Calculated properties

According to PET-OMAD-S+D3(BJ) (machine-learned potential), trigonal Hg6S2Se3Te (P3m1) (-1% biaxial strain in the (0001) plane) has an energy relative to the unstrained cell of 1.197 meV/atom and a mean in-plane stress, positive in tension of -0.731 GPa. According to DFT (PBEsol), MnCo2Al (I4/mmm) has a density of states within about 0.4 eV of the Fermi level of 0.828 states/eV per atom and a largest spin moment on one atom of 2.633 μB. At the DFT-LDA level, tetragonal CdSiF6 (P4/mmm) shows a volume of 16.5 Å³/atom. At the MS2 level, B3 BeSe shows a volume of 17.0 Å³/atom. At the LAK level, Sm2TiAlO6 (R-3) (remark: doubtful: it includes the strain energy of another functional's geometry) shows a formation energy of -3.51 eV/atom. According to SevenNet-l3i5 (machine-learned potential), trigonal Cd5PbSe6 (P-3m1) has a volume of 24.7 Å³/atom. At the DFT-LDA level, rhombohedral ScZnAlO4 (R3m) (+0.75% biaxial strain in the (0001) plane) (remark: doubtful) shows a hole mass (harmonic mean over directions) of 1.671 m_e. At the DFT (PBEsol) level, orthorhombic ZrTiO4 (Cmmm) (-1% biaxial strain in the (001) plane) shows a calculated smallest direct gap of 2.299 eV. In experiments on unstrained ZrTiO4 (alloy, Pbcn), the band gap is 3.65 eV (diffuse reflectance at room temperature). At the PBE+D3(BJ) level, trigonal W3TaS4Se4 (P3m1) (-0.8% biaxial strain in the (0001) plane) shows a calculated band gap of 0.00 eV. At the HSE06@PBE level, anatase-type SnO2 (-4.5% biaxial strain in the (100) plane, other dimensions held) shows a calculated band gap of 4.13 eV. As measured, unstrained SnO2 (phase not stated) has a band gap of 3.6 eV (bulk, approximate). According to DFT-LDA, a nanosheet of GeSb2S4 (remark: doubtful: the gap is so narrow that the bands may be crossed or inverted) has a calculated smallest direct gap of 0.376 eV. According to HSE06 hybrid DFT, orthorhombic Sc2InAlN4 (Cmmm) has a calculated band gap of 2.08 eV.